tetragonal SrAuSi3 (space group #107); vdW-DF-cx; longitudinal sound speed c_l 4.81 km/s; transverse elastic wave velocity 2.61 km/s; characteristic Debye temperature Θ 322 K [measured: Debye temperature = 410 K (BaNiSn3 type, polycrystal, calorimetric, specific heat)]
orthorhombic Bi2Ga4O9 (space group #55); AM05; a-axis length 7.957 Å; b lattice parameter 8.368 Å; cell parameter along the c axis 5.937 Å [measured: a = 7.64, b = 8.114, c = 5.794 Å (293 K, diffraction, on the paper's own axes)]
tetragonal URu2Si2 (space group #139); revPBE+D3; m_spin(U) 1.69 μ_B [measured: ordered moment = 0.03 μB (for U, low temperature ordered moment)]
NaVSi2O6 pyroxene; RPBE; ΔE_f -2.36 eV atom⁻¹
oldhamite (CaS), on the r2SCAN structure; r²SCAN with independent particles and HSE06's gap, at 589 nm; refr. index 2.20; birefringence Δn 0.000
alpha-NbO2; r²SCANh (remark: of the electrons alone, at long wavelengths); refr. index 2.73; birefringence Δn 0.186
orthorhombic BaV2O6·H2O (space group #19); RPBE, Reuss's bound, as under hydrostatic pressure (remark: it relaxed far from the starting structure); compression modulus 12 GPa
phenacite (Be2SiO4); MS2; effective isotropic shear modulus μ 102 GPa; Young's modulus of a randomly oriented polycrystal 260 GPa; ν (polycrystalline) 0.272; elastic constant C11 332 GPa; elastic constant C12 140 GPa; elastic constant C13 91.4 GPa [measured: shear modulus = 98.9 GPa (isotropic average of measured elastic constants), C11 = 341.9 GPa (phenacite, single crystal, 298 K), C12 = 148 GPa, C13 = 136 GPa (phenacite, single crystal, 298 K)]